Simulation summary

## Sc6AlN7 (space group I4/mmm)
r²SCAN results
ΔEf: -2.05 eV atom⁻¹

## Be2HgZn2Se5 (beryllium mercury zinc selenide) (space group R3m)
GGA-PBEsol results
ΔEf: -0.55 eV atom⁻¹

## Sc4FeCo3 (space group P4/mmm)
SevenNet-l3i5 (machine-learned potential) results
ΔEf: -0.34 eV atom⁻¹

## Ba2Ca2Hg4BiSb3 (space group Cm)
GGA-PBEsol results
ΔEf: -0.66 eV atom⁻¹

## intermetallic FePt3Mg2 (space group P4/mmm)
HSE results
ΔEf: -0.78 eV atom⁻¹

## intermetallic La4Zn4Mg3In (space group Pm)
PET-OMat-S (machine-learned potential) results
ΔEf: -0.29 eV atom⁻¹

## zinc diarsenide (space group P-3m1)
r2SCAN+D4 results
remark: doubtful: it includes the strain energy of another functional's geometry
ΔEf: 0.10 eV atom⁻¹
measured: ZnAs2 (P21/c): formation enthalpy = -73.61 kJ/mol (emf of a molten-salt cell)

## Pt3GeS4 (space group Pmm2)
r²SCAN results
ΔEf: -0.09 eV atom⁻¹

## Co3Pd2Si5 (cobalt palladium silicide) (space group P4/mmm)
PET-OMat-S (machine-learned potential) results
ΔEf: -0.33 eV atom⁻¹

## Al3B5P5As3 (space group P3m1)
HSE results
remark: doubtful: it includes the strain energy of another functional's geometry
ΔEf: -0.19 eV atom⁻¹

## Hg2Zn3Se3Te2 (space group Cm)
GGA-PBEsol results
ΔEf: -0.38 eV atom⁻¹

## intermetallic Au5In (space group P4/mmm)
rMS-RPBEl results
ΔEf: -0.07 eV atom⁻¹